At the DFT (r2SCAN) level, orthorhombic AgCuAs2S2 [#31] (remark: doubtful: so small a gap may close between the k-points) shows a theoretical electronic band gap of 0.07 eV.
At the DFT-PBEsol level, the trigonal Sn2GeSi (11-20) surface [#156] (8.6 Å film, hydrogen-capped) shows a theoretical electronic band gap of 0.87 eV.
According to PBE0, ScIn2Y3Al6N12 [P31m] has a theoretical electronic band gap of 3.68 eV.
According to TPSS, LiI [P63mc] has a theoretical electronic band gap of 4.70 eV. When LiI (P63mc) is measured, the optical gap is 6.12 eV (film, exciton spectrum).